HfZrRh2Sb2 (R3m)
functional: r²SCAN
V/N: 20.6 A^3/atom

GeSn4C (Cm), at a pressure of 3 GPa
functional: HSE
V/N: 24.4 A^3/atom

BaSrPdAg (F-43m)
functional: MS-PBEl
V/N: 30.3 A^3/atom

NiCu2Al4 (I4/mmm)
functional: r²SCAN
V/N: 13.8 A^3/atom

Sc2HfIr2 (P-3m1), +1.5% [11-20] uniaxial strain
functional: HSE12s
V/N: 19.8 A^3/atom

Au5Ag (P-62m)
functional: HSE
V/N: 17.6 A^3/atom

ordered Zr0.5Hf0.5N (Pmma)
functional: SevenNet-0 (machine-learned potential)
V/N: 12.0 A^3/atom

Sb2O3 (P21/c), -3.6% biaxial strain in the (010) plane
functional: HSE06+D3(BJ)
remark: doubtful: it relaxed to a cell whose proportions differ from the given one's by over 8%
V/N: 16.2 A^3/atom
experiment: unstrained Sb2O3 (Fd-3m): volume = 17.10 Å³/atom (diffraction)